Li3U4O12 (P312); DFT-r2SCAN (remark: the magnetic order is undecided); largest atom-resolved magnetic moment: 0.92 Bohr magnetons; volume magnetization μ0M: 0.05 T; lowest energy among non-FM spin configurations, referenced to FM: -5 meV per magnetic atom
Rb2WI2Br4 (I4/mmm); r2SCAN+U+rVV10; largest atom-resolved magnetic moment: 1.39 Bohr magnetons; volume magnetization μ0M: 0.00 T; lowest energy among non-FM spin configurations, referenced to FM: -7 meV per magnetic atom
nickel molybdate (I4_1md); r2SCAN+U; largest atom-resolved magnetic moment: 1.67 Bohr magnetons; volume magnetization μ0M: 0.36 T; lowest energy among non-FM spin configurations, referenced to FM: 1.3 meV per magnetic atom; vs experiment: NiMoO4 (C2/m): ordered moment 1.45 μB (for Ni, 1.5 K, neutron powder diffraction)
CoZrNb2S6 (P6_322); DFT-r2SCAN; largest atom-resolved magnetic moment: 2.05 Bohr magnetons; volume magnetization μ0M: 0.09 T; magnitude of the spin polarization at the Fermi level: 42 %; lowest energy among non-FM spin configurations, referenced to FM: 30 meV per magnetic atom
CaMn2As2 (I4/mmm); DFT-r2SCAN; largest atom-resolved magnetic moment: 3.81 Bohr magnetons; volume magnetization μ0M: 0.00 T; lowest energy among non-FM spin configurations, referenced to FM: -392.8 meV per magnetic atom
PtRh2O4 (R-3m); DFT-r2SCAN (remark: the magnetic order is undecided); largest atom-resolved magnetic moment: 0.21 Bohr magnetons; volume magnetization μ0M: 0.00 T; magnitude of the spin polarization at the Fermi level: 0.0 %; lowest energy among non-FM spin configurations, referenced to FM: -3 meV per magnetic atom
ZrMn2Si2 (I4/mmm); DFT-PBE; largest atom-resolved magnetic moment: 1.90 Bohr magnetons; volume magnetization μ0M: 0.63 T; magnitude of the spin polarization at the Fermi level: 12 %; lowest energy among non-FM spin configurations, referenced to FM: 12 meV per magnetic atom
CsMn2P2 (I4/mmm); r2SCAN+rVV10; largest atom-resolved magnetic moment: 3.47 Bohr magnetons; volume magnetization μ0M: 0.00 T; magnitude of the spin polarization at the Fermi level: 0.0 %; lowest energy among non-FM spin configurations, referenced to FM: -257 meV per magnetic atom; vs experiment: ordered moment 2.94 μB (for Mn, 3.5 K, neutron powder diffraction)
uranium nitride bromide (P4/nmm); DFT-r2SCAN (remark: the magnetic order is undecided); largest atom-resolved magnetic moment: 1.62 Bohr magnetons; volume magnetization μ0M: 0.35 T; magnitude of the spin polarization at the Fermi level: 100 %; lowest energy among non-FM spin configurations, referenced to FM: 0.0 meV per magnetic atom
ordered WI1.5Br1.5 (P-62m); r2SCAN+U+rVV10; largest atom-resolved magnetic moment: 2.03 Bohr magnetons; volume magnetization μ0M: 0.00 T; lowest energy among non-FM spin configurations, referenced to FM: -1553.4 meV per magnetic atom
CaCr2O6 (C2/c); r2SCAN+rVV10; largest atom-resolved magnetic moment: 0.86 Bohr magnetons; volume magnetization μ0M: 0.23 T; lowest energy among non-FM spin configurations, referenced to FM: 3 meV per magnetic atom
nickel pyrophosphate (P-31m); DFT-r2SCAN; largest atom-resolved magnetic moment: 1.68 Bohr magnetons; volume magnetization μ0M: 0.00 T; lowest energy among non-FM spin configurations, referenced to FM: -12 meV per magnetic atom